We ran MS-PBEl on AlZrHf₂N (Cmc2₁) and found that its mean atomic volume is 17 Å³ per atom.

When IrMoRe₂Ta₄ (Pmmm) is calculated with PET-OMAD-S (machine-learned potential), the mean atomic volume is 16 Å³ per atom.

We ran DFT-r2SCAN on AlSr₂O₄ (I4/mmm) and found that its mean atomic volume is 13 Å³ per atom.

When CoTi₂ (I4/mmm) is calculated with SevenNet-l3i5 (machine-learned potential), the mean atomic volume is 15 Å³ per atom. When CoTi2 (Fd-3m) is measured, the volume is 12.70 Å³/atom (diffraction).

When CdScAlMg (I4/mmm) is calculated with DFT-r2SCAN, the mean atomic volume is 20 Å³ per atom.

We ran DFT-PBEsol on Nb₁₀Ta (C2/m) and found that its mean atomic volume is 18 Å³ per atom.

When Zn₂ZrSc (Fm3̄m) is calculated with DFT-PBEsol, the mean atomic volume is 18 Å³ per atom.

When AgAuZr₂ (P4mm) is calculated with r2SCAN+SOC, the mean atomic volume is 20 Å³ per atom.

We ran DFT-HSE06 on Ba4Zn6TlGaSn8 (I-42m) and found that its mean atomic volume is 27 Å³ per atom.

We ran DFT-r2SCAN on ordered Al₀.₇₅Ga₀.₂₅Sb₀.₂₅As₀.₇₅ (R3m) and found that its mean atomic volume is 24 Å³ per atom.

We ran MACE-MPA-0 (machine-learned potential) on Sn₄Au₂Pd (C2/m) and found that its mean atomic volume is 24 Å³ per atom.

We ran vdW-DF-cx on ordered CsK₀.₅Rb₀.₅Te₃ (Cm) and found that its mean atomic volume is 41 Å³ per atom.

When Na2LiRhH6 (Fm-3m) is calculated with PET-OMAD-S (machine-learned potential), the mean atomic volume is 9 Å³ per atom.

When Al5As4Bi (I-4) is calculated with DFT-HSE06, the mean atomic volume is 24 Å³ per atom.

We ran r2SCAN+D3(BJ)-ATM on HfZrS2Se2 (P21/m) and found that its mean atomic volume is 24 Å³ per atom.

We ran DFT-PBEsol on NbZr₅C₆ (C2/m) and found that its mean atomic volume is 12 Å³ per atom.

We ran WC on ordered Ta₀.₅Nb₀.₅NiSi (Pmn2₁) and found that its mean atomic volume is 13 Å³ per atom.

When Ni₂ScSb (P6₃/mmc) is calculated with DFT-PBEsol, the mean atomic volume is 15 Å³ per atom.

We ran DFT-PBEsol on ordered Ga₀.₇₅Al₀.₂₅P₀.₂₅As₀.₇₅ (P3m1) and found that its mean atomic volume is 22 Å³ per atom.

We ran DFT-PBEsol on Ga₃Al₃PAs₂Sb₃ (Cm) and found that its mean atomic volume is 25 Å³ per atom.

When RaSr2F6 (I4/mmm) is calculated with r2SCAN+rVV10, the mean atomic volume is 18 Å³ per atom.

We ran r2SCAN+D3(BJ) on V₂O₅ (P2₁/c) and found that its mean atomic volume is 14 Å³ per atom. As measured, V2O5 (Pmmn) has a volume of 12.80 Å³/atom (292 K, diffraction).

When ordered CdGeP₁.₅As₀.₅ (C2) is calculated with PET-MAD-S 1.6 (machine-learned potential), the mean atomic volume is 23 Å³ per atom.

We ran PET-OMAD-S+D3(BJ) (machine-learned potential) on BaSr2V2O8 (R3m) and found that its mean atomic volume is 14 Å³ per atom.

When 1T-CrTe₂ is calculated with DFT (LDA), the mean atomic volume is 24 Å³ per atom.

When ordered Ru₂PdNiSi₃.₅Ge₀.₅ (Cm) is calculated with PET-OMat-S (machine-learned potential), the mean atomic volume is 14 Å³ per atom.

When AlInO2 (I4mm) is calculated with DFT-r2SCAN, the mean atomic volume is 15 Å³ per atom.

When InAgSe₂ (R3̄m) is calculated with DFT-r2SCAN, the mean atomic volume is 23 Å³ per atom. When InAgSe2 (I-42d) is measured, the volume is 27.27 Å³/atom (diffraction).

When LaRhGe (P63/mmc) is calculated with DFT-PBEsol, the mean atomic volume is 22 Å³ per atom.

When Ag₃RbSe₂ (P3̄m1) is calculated with AM05, the mean atomic volume is 32 Å³ per atom. Experimentally, Ag3RbSe2 (C2/m) has a volume of 24.75 Å³/atom (diffraction).

We ran MACE-MPA-0 (machine-learned potential) on Ni₂NbHfSi₄ (P4mm) and found that its mean atomic volume is 15 Å³ per atom.

We ran SevenNet-0 (machine-learned potential) on AcCdPO (P4/nmm) and found that its mean atomic volume is 21 Å³ per atom.